DFT results

We ran HSE06 on a neutral Mg vacancy (VMg) in trigonal Al2MgSiO6 (space group P-3m1, #164) (40-atom simulation cell) and found that its calculated widest gap near the Fermi level is 1.434 eV, its calculated gap between filled and empty levels is 0.000 eV, its net spin moment of the cell is 2 μB and its largest spin moment on one atom is 0.312 μB.

When Hf replacing Ta (HfTa) (next to 3 S and 4 Se) in monoclinic Ta2PdS4Se2 (space group Cm, #8) (doped with 25% hafnium) is calculated with PBE+D3(BJ) (remark: doubtful), the density of states within about 0.4 eV of the Fermi level is 0.235 states/eV per atom.

When a neutral B vacancy (VB) in calcite-type indium(III) borate (space group R-3c, #167) (40-atom simulation cell) is calculated with PBE, the calculated widest gap near the Fermi level is 1.572 eV and the calculated gap between filled and empty levels is 0.397 eV. In experiments on undoped InBO3 (R-3c), the band gap is 5.4 eV (powder).

We ran r²SCAN+D3(BJ) on the neutral S self-interstitial (S(i)) in metacinnabar (mercury(II) sulfide) (supercell of 32 atoms, under mercury-rich conditions) (remark: doubtful: it includes the strain energy of another functional's geometry) and found that its formation energy is 1.62 eV.

When CrB-type SrSi (space group Cmcm) is calculated with r²SCAN+rVV10 (remark: doubtful), the mean Fermi velocity is 3.761 10⁵ m/s.

We ran PBE on tetragonal Zr2CN (space group P4/mmm, #123) (remark: doubtful: it includes the strain energy of another functional's geometry) and found that its formation energy is -1.39 eV/atom.

We ran PBEsol on the (100) surface of ScBS3 (space group I-4m2) (5.1 Å film) (remark: doubtful) and found that its work function is 4.02 eV.

We ran PBE+D4 on Br replacing Te (BrTe) in trigonal GaIn3TeSe3 (space group P3m1, #156) (1 of 4 replaced) (remark: doubtful: it includes the strain energy of another functional's geometry) and found that its substitution energy is -0.34 eV.